Calculated properties

Co₅Fe (P-3m1, No. 164), (11-20) facet by r²SCAN → work function 4.84 eV
FeTcDy (Imma, No. 74), (123) facet by r²SCAN → work function 3.27 eV
Hf₆CN₂ (P-31m, No. 162), (2-1-11) facet by r²SCAN → work function 3.66 eV
AlMn₆Si (P4/mmm, No. 123), (112) facet by r²SCAN → work function 4.59 eV
SbTe₂ (P-3m1, No. 164), (01-11) facet by r2SCAN+rVV10 → work function 4.76 eV
dinickel boride (I4/mcm, No. 140), (332) facet, without spin polarization by r²SCAN → work function 5.06 eV
AlPtO₄ (Cmmm, No. 65), (010) facet by r²SCAN → work function 7.26 eV
In₄NiMg (I4/mcm, No. 140), (103) facet, without spin polarization by r2SCAN+rVV10 → work function 4.11 eV
Sn₂Co₂Sc (Pmmn, No. 59), (113) facet by r²SCAN → work function 4.18 eV
Ge2Te3 (P-31m), (10-12) surface by r2SCAN+rVV10 → work function 4.80 eV
Hf4MoIr3 (I4/mmm), (116) surface by r²SCAN → work function 4.09 eV
Sc2BiO (P4/nmm), (001) surface by r2SCAN+rVV10 → work function 3.27 eV
hcp elemental gadolinium (P6₃/mmc, No. 194), (0001) facet by r²SCAN → work function 3.65 eV; vs measured: work function = 3.3 eV ((0001) face, 295 K, angle-resolved photoemission with synchrotron radiation)
La₃Sb₂S (Fddd, No. 70), (103) facet by r2SCAN+rVV10 → work function 3.17 eV
Rh3CuAl2 (P4/mmm), (110) surface by r²SCAN → work function 4.85 eV
cubic Laves phase Pt₂Sr, (111) facet by r2SCAN+rVV10 → work function 2.79 eV